Calculated properties

MnNiNaSe₃ [P2₁/m] by r2SCAN → ΔHf -0.74 eV per atom
NpLuBa₂O₆ [Fm3̄m] by r2SCAN → closest Np–O contact distance 2.13 Å, closest Lu–O contact distance 2.19 Å, closest Ba–O contact distance 3.06 Å
Mg₃SrGeN₄ [I4₁/a] by r2SCAN → mean Bader charge on strontium atoms 1.50 e, mean Bader charge on magnesium atoms 1.68 e, mean Bader charge on germanium atoms 1.92 e, mean Bader charge on nitrogen atoms -2.12 e
alpha-P₄S₃I₂ by r2SCAN+rVV10 → average volume per atom 28.9 A^3/atom [experimental value: volume 28.89 Å³/atom (180 K, diffraction)]
BaCr₂P₄O₁₄ [P1̄] by r2SCAN+U → electron density-of-states effective mass 7.6 m_e, NC (300 K) 5.2e+20 cm⁻³, energy offset of the next same-spin conduction band 0.00 eV, hole effective mass 15 m_e, hole DOS mass mdh 12 m_e, valence-band effective DOS at 300 K 1e+21 cm⁻³
Ni₂Sr₃Ge₄ [C2/m] by r2SCAN → stiffness matrix element C46 -3.5 GPa
Ti₈C₃N₃S₂ [P3̄m1] by r2SCAN → average volume per atom 11.0 A^3/atom
Ca3Pd2In3 [P-62m] by r2SCAN → free-carrier plasma energy without interband screening 4.45 eV, smallest principal value of unscreened ħω_p 3.59 eV, lowest plasmon energy 6.79 eV, localized surface plasmon resonance quality factor −ε1/ε2 at 633 nm 0.73, opaque-surface solar absorptance α_sol 30 %, daylight transmission at 10 nm thickness 36 %
Au₂AgPdBa₈ [P2/m] by r2SCAN → modulus of elasticity in shear 7.1 GPa, modulus of elasticity in tension 18.6 GPa, Poisson's ratio 0.31, mass per unit volume 4.84 g/cm³, inverse volume compressibility 16.0 GPa, universal elastic anisotropy (AU) 0.27
NbYSrRaO₆ [C2/c] by r2SCAN → mean Bader charge on radium atoms 1.60 e, mean Bader charge on strontium atoms 1.65 e, mean Bader charge on yttrium atoms 2.21 e, mean Bader charge on niobium atoms 2.86 e, mean Bader charge on oxygen atoms -1.39 e
Ba2MgPd [R3m] by r2SCAN+rVV10 → Ba 5p PDOS per atom integrated over occupied states 6.0, Ba 5p-band center vs. EF (occupied states) -14.50 eV, Pd 4d PDOS per atom integrated over occupied states 9.7, Pd 4d-band center vs. EF (occupied states) -2.95 eV
SnAsO₄F [Pnma] by r2SCAN → hole effective mass along the b axis 1.9 m_e, effective mass of holes in the c direction 5.4 m_e, mh* along a 13 m_e
Ba3Gd2O7 [I4/mmm] by r2SCAN → real part of the dielectric function at 633 nm -0.62, imaginary part of the dielectric constant at a wavelength of 633 nm 0.78
ZnCu₂Y₃ [P4/mmm] by r2SCAN → abs. cross section per particle volume (small sphere in water, 400–700 nm) 24 μm²/μm³, abs. cross section per particle volume (small sphere in water, 700–1350 nm) 8.4 μm²/μm³
C₁₆H₁₄Br₂CuN₂O₄ [C2/c] by r2SCAN+rVV10 → ΔHf -0.09 eV per atom
Sn6SbAs2Te3 [C2/m] by r2SCAN+rVV10 → CIE 1976 lightness 88, redness (a*) 2, CIELAB b* -3, chroma (C*ab) 4
Sn₂IrSc₆ [P6̄2m] by r2SCAN → ε2^inter(3 eV) 12, ε2^inter(5 eV) 8.0
CaLaAl [P63/mmc] by r2SCAN → bulk resistivity times mean free path along the axis where the product is largest 278 ×10⁻¹⁶ Ω m²
C₃₀H₃₆Cl₄Mn₂N₆ [P1̄] by r2SCAN+rVV10 → asymptotic Curie temperature -0.35 K
Sc₂CBr₂ [R3̄m] by r2SCAN+rVV10 → average volume per atom 19.9 A^3/atom
GaYTl₂Br₆ [R3] by r2SCAN+rVV10 → electric field gradient Vzz at Y 0.92 ×10²¹ V/m², η of the EFG at Y 0.00, electric field gradient Vzz at Ga 1.21 ×10²¹ V/m², η of the EFG at Ga 0.00, modulus of the gallium nuclear quadrupole coupling e²Qq/h 4.99 MHz, highest Ga NQR frequency 2.50 MHz
Ag3CrO4Cl [P4/nmm] by r2SCAN → B0 67 GPa
InZnPt [F4̄3m] by r2SCAN → CIE 1976 lightness 91, redness (a*) -2, CIELAB b* 16, chroma (C*ab) 16
Zn₂BO₃Cl [R3̄c] by r2SCAN → closest B–O contact distance 1.37 Å, closest Zn–O contact distance 1.94 Å, closest Zn–Cl contact distance 2.28 Å